Calculated properties

AlGa5P6 in Cm, +1% biaxial strain in the (100) plane | DFT (PBE) | unit cell dimension a: 6.724 Å | cell parameter along the b axis: 11.79 Å | lattice parameter c: 6.810 Å | ρ_calc: 3.668 g/cm^3 | average nearest-neighbor distance: 2.385 Å | shortest P–neighbor distance in the first coordination shell: 2.380 Å
Er2Fe3Al9 intermetallic in Cmcm | DFT (PBE) | unit cell dimension a: 12.67 Å | cell parameter along the b axis: 7.506 Å | lattice parameter c: 9.362 Å
RuTiCN in P63mc, at 2 GPa | DFT (r2SCAN) | unit cell dimension a: 2.957 Å | lattice parameter c: 11.10 Å | ρ_calc: 6.909 g/cm^3 | average nearest-neighbor distance: 1.989 Å | shortest C–neighbor distance in the first coordination shell: 2.022 Å | longest C–neighbour distance in the first coordination sphere: 2.324 Å
SrZrO3 in Imma | DFT (PBEsol) | unit cell dimension a: 5.791 Å | cell parameter along the b axis: 8.129 Å | lattice parameter c: 5.810 Å | ρ_calc: 5.509 g/cm^3 | average nearest-neighbor distance: 2.166 Å | shortest Zr–neighbor distance in the first coordination shell: 2.087 Å [experimental value: SrZrO3 (Pnma): density = 5.48 g/cm³]
ScMnCo intermetallic in Amm2, biaxially strained by +2% in the (100) plane | DFT (PBE) (remark: doubtful) | unit cell dimension a: 8.132 Å | cell parameter along the b axis: 4.972 Å | lattice parameter c: 8.426 Å | ρ_calc: 6.193 g/cm^3 | average nearest-neighbor distance: 2.556 Å | shortest Mn–neighbor distance in the first coordination shell: 2.346 Å
Cu2SeBr2 in Pmmm, under 4 GPa pressure | r2SCAN+D3(BJ) | unit cell dimension a: 3.506 Å | cell parameter along the b axis: 3.448 Å | lattice parameter c: 9.351 Å | ρ_calc: 5.375 g/cm^3 | average nearest-neighbor distance: 2.319 Å | shortest Se–neighbor distance in the first coordination shell: 2.341 Å
Nb2AsP in Pc, biaxially strained by -3% in the (001) plane | DFT (PBEsol) | unit cell dimension a: 4.639 Å | cell parameter along the b axis: 9.268 Å | lattice parameter c: 6.344 Å | ρ_calc: 7.631 g/cm^3 | average nearest-neighbor distance: 2.492 Å | shortest As–neighbor distance in the first coordination shell: 2.523 Å
ZnSiO3 in Imm2, +2.4% uniaxial strain along [100] | DFT (PBEsol) | unit cell dimension a: 2.817 Å | cell parameter along the b axis: 10.80 Å | lattice parameter c: 5.842 Å | ρ_calc: 5.287 g/cm^3 | average nearest-neighbor distance: 1.834 Å | shortest Zn–neighbor distance in the first coordination shell: 1.990 Å [experimental value: unstrained ZnSiO3 (ilmenite, R-3): density = 5.253 g/cm³ (X-ray density, powder X-ray diffraction)]
NbSnS2Se2 in P3m1 | rev-vdW-DF2 | unit cell dimension a: 3.597 Å | lattice parameter c: 12.19 Å | ρ_calc: 5.272 g/cm^3 | average nearest-neighbor distance: 2.583 Å | shortest S–neighbor distance in the first coordination shell: 2.516 Å | longest S–neighbour distance in the first coordination sphere: 2.577 Å
gallium niobium sulfide (GaNbS4) in P2/m, biaxially strained by -1% in the (100) plane | PBE+D3(BJ) | unit cell dimension a: 5.543 Å | cell parameter along the b axis: 3.387 Å | lattice parameter c: 6.119 Å | ρ_calc: 4.208 g/cm^3 | average nearest-neighbor distance: 2.406 Å | shortest Ga–neighbor distance in the first coordination shell: 2.379 Å
alpha-Sn2P2O7, biaxially strained by +1.5% in the (001) plane | DFT (PBEsol) | unit cell dimension a: 5.282 Å | cell parameter along the b axis: 9.854 Å | lattice parameter c: 7.251 Å | ρ_calc: 3.997 g/cm^3 | average nearest-neighbor distance: 1.644 Å | shortest Sn–neighbor distance in the first coordination shell: 2.136 Å [experimental value: unstrained Sn2P2O7 (amorphous): density = 4.009 g/cm³ (288.6 K)]
samarium cobalt silicide (Sm3Co2Si3) in Cmcm | DFT (PBE) | unit cell dimension a: 4.126 Å | cell parameter along the b axis: 10.77 Å | lattice parameter c: 13.88 Å
Cu2ZrP2 in P-3m1, +2.4% uniaxial strain along [0001] | DFT (PBEsol) | unit cell dimension a: 3.746 Å | lattice parameter c: 6.230 Å | ρ_calc: 6.146 g/cm^3 | average nearest-neighbor distance: 2.351 Å | shortest Cu–neighbor distance in the first coordination shell: 2.270 Å | longest Cu–neighbour distance in the first coordination sphere: 2.400 Å
SiO2 in C2 | DFT (PBE) | unit cell dimension a: 7.662 Å | cell parameter along the b axis: 12.05 Å | lattice parameter c: 4.959 Å | ρ_calc: 1.903 g/cm^3 | average nearest-neighbor distance: 1.627 Å | lattice parameter β (conventional cell): 113.7 deg [experimental value: SiO2 (phase not stated): density = 2.66 g/cm³ (298 K)]
BaCo2AsPO8 in R3 | DFT (PBE) | unit cell dimension a: 4.903 Å | lattice parameter c: 24.48 Å | ρ_calc: 4.782 g/cm^3 | average nearest-neighbor distance: 1.803 Å | shortest Co–neighbor distance in the first coordination shell: 2.061 Å | longest Co–neighbour distance in the first coordination sphere: 2.122 Å
indium gallium aluminum nitride (In2GaAlN4) in Cm, biaxially strained by -1% in the (001) plane | DFT (PBE) | unit cell dimension a: 12.25 Å | cell parameter along the b axis: 3.327 Å | lattice parameter c: 5.889 Å | ρ_calc: 5.957 g/cm^3 | average nearest-neighbor distance: 1.986 Å | shortest Al–neighbor distance in the first coordination shell: 1.887 Å
hafnium zirconium carbide (Hf7ZrC8) in C2/m, under 2.5 GPa pressure | DFT (PBE) | unit cell dimension a: 10.39 Å | cell parameter along the b axis: 4.648 Å | lattice parameter c: 9.297 Å | ρ_calc: 11.88 g/cm^3 | average nearest-neighbor distance: 2.320 Å | shortest Zr–neighbor distance in the first coordination shell: 2.324 Å
cubic ZrO2 in Fm-3m | DFT (PBEsol) | unit cell dimension a: 5.054 Å | ρ_calc: 6.342 g/cm^3 | average nearest-neighbor distance: 2.188 Å | shortest distance between zirconium and a neighbouring atom: 2.188 Å [experimental value: a = 5.1 Å (fluorite), density = 5.9 g/cm³ (cubic, stabilised with CaO)]
WO3 in P4/nmm | DFT (PBEsol) | unit cell dimension a: 5.337 Å | lattice parameter c: 3.914 Å | ρ_calc: 6.906 g/cm^3 | average nearest-neighbor distance: 1.837 Å | shortest O–neighbor distance in the first coordination shell: 1.772 Å | longest O–neighbour distance in the first coordination sphere: 1.901 Å [experimental value: a = 5.25, c = 3.915 Å (α (tetragonal), phase stable 720 to 900 C); WO3 (P21/c): density = 7.16 g/cm³]
α-GeSe in Pnma | rev-vdW-DF2 | unit cell dimension a: 11.00 Å | cell parameter along the b axis: 3.891 Å | lattice parameter c: 4.381 Å | ρ_calc: 5.369 g/cm^3 | average nearest-neighbor distance: 2.589 Å | shortest Se–neighbor distance in the first coordination shell: 2.589 Å [experimental value: a = 10.84 Å (orthorhombic layered alpha phase, powder, Pnma setting, X-ray diffraction reference card, on the paper's own axes), density = 5.6 g/cm³ (orthorhombic, 298 K)]
CaZn2NSb in Pmmm | DFT (PBEsol) | unit cell dimension a: 3.307 Å | cell parameter along the b axis: 4.935 Å | lattice parameter c: 5.329 Å | ρ_calc: 5.854 g/cm^3 | average nearest-neighbor distance: 2.326 Å | shortest Ca–neighbor distance in the first coordination shell: 2.467 Å
C in R-3m | rev-vdW-DF2 | unit cell dimension a: 2.465 Å | lattice parameter c: 20.55 Å | ρ_calc: 2.213 g/cm^3 | average nearest-neighbor distance: 1.423 Å [experimental value: C (phase not stated): density = 2266 kg/m³]
strontium vanadium oxide (Sr3V2O8) in R-3m, ε_[0001] = +2.4%, uniaxial | DFT (PBEsol) | unit cell dimension a: 5.533 Å | lattice parameter c: 20.53 Å | ρ_calc: 4.510 g/cm^3 | average nearest-neighbor distance: 1.895 Å | shortest V–neighbor distance in the first coordination shell: 1.706 Å | longest V–neighbour distance in the first coordination sphere: 1.715 Å [experimental value: unstrained Sr3V2O8 (trigonal R-3m): a = 5.622, c = 20.115 Å (300 K, powder XRD)]
cesium tantalum selenide (CsTaSe3) in P63mc | DFT (r2SCAN) | unit cell dimension a: 7.687 Å | lattice parameter c: 6.182 Å | ρ_calc: 5.782 g/cm^3 | average nearest-neighbor distance: 2.728 Å